Computed values

Formula	Space group	System	Functional	Remark	Result	experiment
KAgZrF₆	P312	-	LDA	-	average volume per atom 16.9 Å³/atom	-
CsNaZn₂Sb₂	P-3m1	-	HSE06	-	effective mass of electrons 0.12 mₑ	-
B20 MnSi	P213	-	PBEsol	-	DOS within ~0.2 eV of EF 0.689 states/eV per atom; spin polarisation of the electronic states near the Fermi level -34.80 %; largest local magnetic moment (spin contribution) 0.930 μ_B	ordered moment = 0.4 μB (cubic B20, for Mn, helimagnetic ordered state)
TaTiN₂	Cmc2₁	-	PET-OMat-S (machine-learned potential)	-	min. optical phonon freq. at Γ (imag. as negative) 174.4 1/cm	-
Pb₂Sn₄Te₃Se₃	C2/m	-	r2SCAN	-	theoretical band gap 0.15 eV	-
In₃Ga₂P₄Sb	R3m	-	r2SCAN	-	lattice constant a 4.131 Å; c-axis lattice parameter 51.18 Å; volumetric mass density 4.804 g cm⁻³; mean nearest-neighbour (NN) spacing 2.481 Å; shortest center-to-vertex distance in the Ga coordination polyhedron 2.370 Å; longest Ga bond length in the first coordination shell 2.483 Å	-
AlB₃PAs₃	Pm	-	r2SCAN	-	ΔHf -0.06 eV atom⁻¹	-
Ti₂MnB₆	R-3m	-	r2SCAN	-	average volume per atom 8.4 Å³/atom	-
TiNi5Al4	P4/mmm	-	PBEsol	-	DOS within ~0.2 eV of EF 0.671 states/eV per atom	-
L12-ordered Fe₃Pt	-	+2.4% (110) biaxial strain	MEAM (force field)	-	average volume per atom 13.0 Å³/atom	unstrained Fe3Pt (Pm-3m): volume = 12.97 Å³/atom (diffraction)
Cs₂K₂BeAs₂	R-3m	-	PBEsol	doubtful	static εr 9.0	-
TiZr3Ga2	Fmm2	-	PBEsol	-	DOS within ~0.2 eV of EF 0.958 states/eV per atom; shear modulus (VRH average) 57.17 GPa; Young's modulus (Voigt–Reuss–Hill average) 147.4 GPa; orientationally averaged unscreened plasma frequency 3.312 eV; direction-averaged ρλ 15.12 10⁻¹⁶ Ω m²; polycrystalline Poisson's ratio ν (Hill average) 0.290	-
Sr₂Pb₄Te₅S	C2/m	-	PBEsol	-	B0 43 GPa	-
Zn₃Sn₂SiP₆	C2	-	r2SCAN	-	theoretical Eg^dir 1.062 eV	-
GeBiTe₂Se	C2	+0.5% (001) biaxial strain	HSE06+D3(BJ)	-	min. optical phonon freq. at Γ (imag. as negative) 21.30 1/cm	-
CdAlNO	Pmc2₁	using the ZnAlNO cell parameters	r2SCAN+D3(BJ)-ATM	without LO-TO splitting	maximum zone-center phonon frequency (no LO-TO splitting) 941 1/cm	-
magnesium boronitride	P4/mmm	-	mBJ	-	effective mass of electrons 0.37 mₑ	-
CuNbVO6	P1	-	HSE06	doubtful: the cell and its end members may not have kept one structure	mixing energy relative to CuV₂O₆ and CuNb₂O₆ in the P-1 structure 23.69 meV atom⁻¹	-
B2PN	P-4m2	-	r2SCAN	-	volumetric mass density 3.175 g cm⁻³; mean nearest-neighbour (NN) spacing 1.738 Å; lattice constant a 2.902 Å; c-axis lattice parameter 4.136 Å; average distance from the N site to its 4 nearest neighbors 1.688 Å	-
stannite Cu₂ZnGeTe₄	-	ε_[100] = +0.75%, uniaxial	r2SCAN	-	min. optical phonon freq. at Γ (imag. as negative) 55.32 1/cm	-
LaLuCu2O2Se2	P4mm	-	PBEsol+U	-	average volume per atom 16.7 Å³/atom	-
lanthanum dititanate	C2/m	-	r2SCAN+D3(BJ)-ATM	-	static εr 12.3	La2Ti2O7 (perovskite layer, P21): static permittivity = 60 (ceramic)
AgRu₇	P4/mmm	-	r2SCAN	-	min. optical phonon freq. at Γ (imag. as negative) 70.62 1/cm	-
Y₂TeS	R-3m	-	r2SCAN	-	300 K lattice-scattering resistivity in the basal plane 46.94 μΩ cm; e-ph resistivity at room temperature (I ∥ c) 196.4 μΩ cm; λep 0.278; 300 K electron mean free path 9.055 nm	-
SrAg₂O₂	I4₁/amd	-	BEEF-vdW	-	min. optical phonon freq. at Γ (imag. as negative) -65.13 1/cm	-
Cd2Zn3Te5	I-4m2	-	PBEsol	-	elastic constant C13 38.32 GPa; elastic constant C33 63.77 GPa; elastic constant C44 25.57 GPa; polycrystalline Poisson's ratio ν (Hill average) 0.319; longitudinal wave speed cL in a polycrystal 3.518 km/s; speed of sound (shear waves, polycrystal) 1.815 km/s	-
Ba₂ScTiO₆	Fm-3m	-	LDA	-	average volume per atom 13.1 Å³/atom	-
CuCl₃	C2/m	uniaxial ε_[001] = -3.6%, ε⊥ = 0	rVV10	-	total magnetic moment per atom 0.00 Bohr magnetons per atom	-
Fe2Mn3Ni	C2/m	on the lattice of Fe2Pd3Ni	PBEsol+DMFT	-	max. long-lived d moment (PM state) 3.344 μ_B; largest instantaneous d-shell magnetic moment 3.557 μ_B	-
W₃Ta₄Mo₅	Imm2	-	PBEsol	-	DOS within ~0.4 eV of EF 0.499 states/eV per atom; shear modulus (VRH average) 113.1 GPa; Young's modulus (Voigt–Reuss–Hill average) 297.4 GPa; ω_max(Γ) of the simulation cell 237.8 1/cm; mixing energy relative to WMo₃ and WTa₃ in the Fm-3m structure -99.01 meV atom⁻¹; polycrystalline Poisson's ratio ν (Hill average) 0.315	-
CsKAgSb	Ama2	-	PBEsol	-	speed of sound (shear waves, polycrystal) 1.198 km/s; θD^el 120.0 K	-
Sc₃O	P6₃/mcm	-	PBEsol	-	shear modulus (VRH average) 55.37 GPa; Young's modulus (Voigt–Reuss–Hill average) 136.8 GPa; elastic constant C11 154.4 GPa; elastic constant C12 58.41 GPa; elastic constant C13 38.99 GPa; elastic constant C33 192.8 GPa	-